MACE-MPA-0 (machine-learned potential) run on In2Ga3Al3N8 in Pm finished: average volume per atom = 12.3 Å³/atom
PET-OMat-S (machine-learned potential) run on SiC (silicon carbide) in Pmma (remark: doubtful: it relaxed to a cell whose proportions differ from the given one's by over 8%) finished: average volume per atom = 10.8 Å³/atom [expt.: SiC (R3m): volume = 10.34 Å³/atom (diffraction)]
PET-OMat-S (machine-learned potential) run on MoRe in P3m1, external pressure of 16 GPa finished: average volume per atom = 14.8 Å³/atom
GFN1-xTB (tight binding) run on InGa2N3 in Cm, ordered, space group Cm, 44% unlike pairs finished: average volume per atom = 14.2 Å³/atom
AM05 run on NaVPO5 in C2/c, nonmagnetic calculation finished: average volume per atom = 10.9 Å³/atom [expt.: NaVPO5 (P21/c): volume = 11.10 Å³/atom (293 K, diffraction)]
MACE-MPA-0 (machine-learned potential) run on Y2Sc2AlN5 in R3m finished: average volume per atom = 12.2 Å³/atom
PBE run on Cs2FeCdC6N6 in Fm-3m, (001)-plane biaxial strain: -1.2% finished: average volume per atom = 19.5 Å³/atom
LDA run on BaPbPI in Pmm2, external pressure of 0.5 GPa finished: average volume per atom = 43.4 Å³/atom
PET-OMat-S (machine-learned potential) run on LaTaO4 in P2/c, +0.5% uniaxial strain along [001] finished: average volume per atom = 14.1 Å³/atom [expt.: unstrained LaTaO4 (Cmc21): volume = 13.72 Å³/atom (diffraction)]
PBEsol run on Fe5Pt3Ni2 in P4/mmm, -1.5% biaxial strain in the (100) plane finished: average volume per atom = 12.2 Å³/atom
PBE run on Y2AgGa in P4/mmm, at 3 GPa finished: average volume per atom = 22.7 Å³/atom
MACE-MPA-0 (machine-learned potential) run on Co2GaAl2 in P3m1 finished: average volume per atom = 13.7 Å³/atom